Calculated properties

According to GGA-PBE, Rb2NaBiCl6 (space group #123) (biaxial ε_∥ = +1%, (001) plane) has a volume of 34.5 Å3/atom.
At the GGA-PBEsol level, In2PSb (space group R3m) (at 8 GPa) shows a volume of 26.5 Å3/atom.
At the GGA-PBEsol level, calcite-type scandium borate shows a volume of 10.0 Å3/atom. When ScBO3 (R-3c) is measured, the volume is 9.93 Å³/atom (diffraction).
At the GGA-PBEsol level, 3C-SiC (space group F-43m) (+1.5% uniaxial strain along [110]) shows a volume of 10.4 Å3/atom. When unstrained SiC (F-43m) is measured, the volume is 10.35 Å³/atom (diffraction).